crystal	symmetry	case	method	remark	volume [Å³ per atom]	observed
Fe2CuNi	#156	-	EAM (force field)	-	12	-
antifluorite lithium telluride	#225	-	GGA-PBEsol	-	22	volume 22.93 Å³/atom (diffraction)
cubic perovskite lead metagermanate	-	-	GGA-PBE	-	12	PbGeO3 (R-3): volume 17.08 Å³/atom (293 K, diffraction)
MgZn6O7	#44	-	PBE+D3(BJ)	-	12	-
TiNb3C2N2	#156	(0001) plane strained biaxially by +0.5%	PET-OMat-S (machine-learned potential)	-	11	-
In2SbBi	P4mm	+1.5% uniaxial strain along [100]	PBE+D3(BJ)	-	28	-
Cs2NiO2	I4/mmm	-0.8% biaxial strain in the (001) plane	GGA-PBEsol	-	25	-
h-BN	P63/mmc	-	LDA	-	9	volume 9.04 Å³/atom (diffraction)
Ni2CuSn	F-43m	at 6 GPa	GGA-PBEsol	-	12	Ni2CuSn (Fm-3m) at ambient pressure: volume 13.05 Å³/atom (diffraction)
HfSnS2Se2	#156	-2.25% uniaxial deformation along [11-20]	r2SCAN+D3(BJ)	-	24	-
ScInGa2O6	#146	-2.4% uniaxial deformation along [1-100]	GGA-PBEsol	-	11	-
Ba2SnPbO6	#123	P4/mmm-ordered, unlike-pair fraction 33%	GGA-PBE	-	16	-
Cd2PbSSe2	#119	-	GGA-PBE	-	32	-
Hf2ZrNbO8	Pmm2	+1% uniaxial strain along [100]	GGA-PBEsol	-	11	-
AlB4N3As2	#8	under an applied pressure of 3 GPa	GFN1-xTB (tight binding)	doubtful: it relaxed to a cell whose proportions differ from the given one's by over 8%	11	-
B2 PdTi	#221	-	EAM (force field)	-	17	volume 16.08 Å³/atom (diffraction)
RhCo	R-3m	-1% biaxial strain in the (11-20) plane	MACE-MPA-0 (machine-learned potential)	-	13	-
Sn2Si	#74	+1% uniaxial deformation along [010]	GGA-PBE	-	31	-
simple cubic Bi	Pm-3m	-	PET-OMAD-S (machine-learned potential)	-	33	Bi (R-3m): volume 34.99 Å³/atom (4 K, diffraction)
ordered Si0.5Sn0.5	#221	-	GGA-PBE	-	21	-
Mo2RuCo	P4/mmm	-	MACE-MPA-0 (machine-learned potential)	-	14	-
TiSi2O6	#21	(001) plane strained biaxially by +1.5%	r²SCAN	-	16	-
ordered Si0.5Ge0.5	#8	(001) plane strained biaxially by +0.8%	CHGNet 0.3.0 (machine-learned potential)	-	22	-
SnMoS4	P-6m2	at 0.5 GPa	optB88-vdW	-	20	-
Ni3Au3Sn2	#166	(11-20) plane strained biaxially by -1.5%	PET-OMat-S (machine-learned potential)	-	16	-
silica	#46	-	non-SCC DFTB (tight binding)	-	17	SiO2 (P3221): volume 13.03 Å³/atom (diffraction)
ordered Zr0.5Ti0.5Pb	#51	-	LDA	-	21	-
tin monoxide	#225	-	PET-OMat-S (machine-learned potential)	-	17	SnO (P4/nmm): volume 17.46 Å³/atom (diffraction)
AuAgPb3	#5	-4.5% uniaxial deformation along [001]	GGA-PBEsol	-	25	-
2H-WSe2	P63/mmc	-0.5% biaxial strain in the (0001) plane	GFN1-xTB (tight binding)	-	19	unstrained WSe2 (P63/mmc): volume 20.26 Å³/atom (diffraction)
ZrPdPb2	#129	-	vdW-DF-cx	-	22	-
Ge4PbC3	P3m1	-	GGA-PBE	-	17	-